We ran SCAN on In₃Ga₃N₂As₄ (P3m1, #156) and found that its volume is 21 Å³ per atom.

When C8H12N4 (P-1) (-1.2% uniaxial strain along [001]) is calculated with rVV10, the volume is 9 Å³ per atom. Measurements on unstrained C8H12N4 (P-1) find a volume of 9.86 Å³/atom (183 K, diffraction).

When Ta₆CrOsRu₄ (Immm, #71) is calculated with r2SCAN, the volume is 16 Å³ per atom.

When AsCl3 (R-3) is calculated with rev-vdW-DF2, the volume is 29 Å³ per atom.

When TiO2(B) (C2/m) (+0.5% uniaxial strain along [100]) is calculated with PBEsol, the volume is 12 Å³ per atom. Experiment gives unstrained TiO2 (P42/mnm) a volume of 10.40 Å³/atom (diffraction).

We ran PBEsol on Sc₆SnGeS₄ (C2/m, #12) (uniaxial strain ε = -1% along [010]) and found that its volume is 19 Å³ per atom.

We ran HSE06 on PuNi₃ (Pm3̄m, #221) and found that its volume is 14 Å³ per atom. Experimentally, PuNi3 (R-3m) has a volume of 14.64 Å³/atom (diffraction).

We ran PBEsol on Co6Al5Ga3 (Pm) (Pm order with 42% unlike pairs) and found that its volume is 13 Å³ per atom.

We ran rev-vdW-DF2 on HfSn₄S₄Se₆ (P3m1, #156) and found that its volume is 25 Å³ per atom.

We ran MACE-MPA-0 (machine-learned potential) on CdSiAs₂ (Ama2, #40) and found that its volume is 26 Å³ per atom.

We ran PBEsol on Cs2SiF6 (Fm-3m) and found that its volume is 19 Å³ per atom. Experimentally, it has a volume of 19.52 Å³/atom (diffraction).

We ran BEEF-vdW on InB₅P₃As₃ (Cm, #8) and found that its volume is 15 Å³ per atom.

We ran PET-OMAD-S (machine-learned potential) on PdPtBi₂O₈ (P2/m, #10) ((100) in-plane biaxial strain of +1%) and found that its volume is 13 Å³ per atom.

When ScAu6Zn (Cm) is calculated with MACE-MPA-0 (machine-learned potential), the volume is 18 Å³ per atom.

We ran PBEsol on Nb₄Ru₄CN₃ (P1̄, #2) and found that its volume is 12 Å³ per atom.

We ran CHGNet 0.3.0 (machine-learned potential) on rhombohedral BaBiO3 (R-3) and found that its volume is 17 Å³ per atom. Experimentally, it has a volume of 16.58 Å³/atom (diffraction).